Calculations on Cu3SrO4 in #123 with HSE06 (remark: doubtful) yield an energy of formation of -1.20 eV/atom. With LDA, we obtain for MoZrN in #157 a density of states within about 0.2 eV of the Fermi level of 0.377 states/eV per atom. With MACE-MPA-0 (machine-learned potential), we obtain for SrBa4O5 in #87 a lowest optical phonon at the zone centre (negative if imaginary) of 42.29 cm⁻¹. As measured, MoTaN (P4/nmm) has a volume of 12.34 Å³/atom (diffraction). With SG4, we obtain for MoTaN in #129 a volume of 12.2 Å³/atom. With SevenNet-l3i5+D3(BJ) (machine-learned potential), we obtain for Al3B3As4Sb2 in #156 (-0.75% biaxial strain in the (0001) plane) an energy relative to the unstrained cell of 0.777 meV/atom and a mean in-plane stress, positive in tension of -0.863 GPa. With SOGGA11, we obtain for CrBaF6 in #166 a net moment of 0.25 μB/atom. With r2SCAN, we obtain for lead metastannate in #167 an energy of formation of -1.57 eV/atom. With AM05, we obtain for IrKSe2 in #164 an energy of formation of -0.60 eV/atom. With LC-ωPBE, we obtain for Zn3Ca2BaO3S3 in #146 a bulk modulus of 75 GPa. Calculations on Ir3Si in #123 with PBEsol yield a bulk modulus of 331 GPa. Calculations on SnHfSSe3 in #8 with rVV10 (remark: doubtful: it relaxed to a cell whose proportions differ from the given one's by over 8%) yield a lowest optical phonon at the zone centre (negative if imaginary) of 20.05 cm⁻¹. Calculations on PtBaSbGe2 in #42 with PBEsol yield a density of states within about 0.4 eV of the Fermi level of 0.270 states/eV per atom and a highest zone-centre vibration of the computed cell of 232.0 cm⁻¹. When NiSi2 (Fm-3m) is measured, the volume is 13.17 Å³/atom (diffraction). With SevenNet-0 (machine-learned potential), we obtain for nickel disilicide in #58 (remark: doubtful: it relaxed to a cell whose proportions differ from the given one's by over 8%) a volume of 14.1 Å³/atom. With PBEsol, we obtain for Zn4Mg2SeTe5 in #156 (on the lattice of Cd2Zn4SeTe5) a computed band gap of 0.74 eV. With r2SCAN-L, we obtain for Cu4AuZr in #216 a density of states within about 0.2 eV of the Fermi level of 0.546 states/eV per atom. Calculations on AgBaO2 in #123 with LDA (VWN) yield a density of states within about 0.4 eV of the Fermi level of 0.263 states/eV per atom. Calculations on Ni2B in I4/mcm (at 1.5 GPa) with r2SCAN (remark: without LO-TO splitting) yield a top optical phonon of 502 cm-1. With PBEsol, we obtain for RuNiPd8V2 in #12 (+2.4% uniaxial strain along [010]) a density of states within about 0.4 eV of the Fermi level of 1.097 states/eV per atom, an energy relative to the unstrained cell of 4.780 meV/atom and a uniaxial stress, positive in tension of 4.456 GPa. With PBEsol, we obtain for SnGaV4 in #123 a density of states within about 0.2 eV of the Fermi level of 0.670 states/eV per atom, a shear modulus (Hill average) of 88.58 GPa, a Young's modulus (Hill average) of 225.6 GPa, an elastic constant C11 of 254.7 GPa, an elastic constant C12 of 142.6 GPa and an elastic constant C13 of 109.5 GPa. With HSE06+D3(BJ), we obtain for ReMo2S5Te in Cm a volume of 17.5 Å³/atom. Calculations on AuNaRbSb in #40 with PBEsol yield a transverse speed of sound in a polycrystal of 1.048 km/s and an elastic Debye temperature of 111.4 K. Calculations on Sc2Sr3O6 in #139 (-2.4% biaxial strain in the (001) plane) with r2SCAN yield a volume of 14.6 Å³/atom. As measured, BN (P-6m2) at ambient pressure has an optical gap of 6.04 eV (deep-UV cryogenic micro-photoluminescence of the exciton). Calculations on boron nitride in #187 (at 4.5 GPa) with GFN1-xTB (tight binding) yield a computed band gap of 3.76 eV. Calculations on Y2MnCo2 in Immm with r2SCAN (remark: doubtful; without LO-TO splitting) yield a top optical phonon of 190 cm-1. With PBEsol, we obtain for ZnHgCdS3 in #25 (remark: doubtful) a mean electronic relative permittivity of 7.781, a mean lattice thermal conductivity at 300 K of 2.414 W/(m K), a mean lattice thermal conductivity at 300 K with a single isotope of each element of 2.460 W/(m K) and a long-wavelength refractive index (mean over directions) of 2.789. Calculations on PbSiCSn in P3m1 with r2SCAN yield a lowest optical phonon at the zone centre (negative if imaginary) of 28.08 cm⁻¹. With OFR2, we obtain for Ag4SrBa3Se6 in #8 a volume of 26.8 Å³/atom. Calculations on FeCa2O2F2 in #139 with PBEsol (remark: doubtful) yield a bulk modulus of 96 GPa. Calculations on AlPdTiLi in #216 with vdW-DF-cx yield a volume of 14.4 Å³/atom. Calculations on Zn3Ru6TaZr2 in #65 with PBEsol yield an energy of formation of -0.28 eV/atom. With PBEsol, we obtain for TaZrC in #12 an energy of formation of -0.61 eV/atom. With PET-MAD-S 1.6 (machine-learned potential), we obtain for ZrCoBi in F-43m (-2% uniaxial strain along [110]) an energy relative to the unstrained cell of 3.532 meV/atom and a uniaxial stress, positive in tension of -2.932 GPa.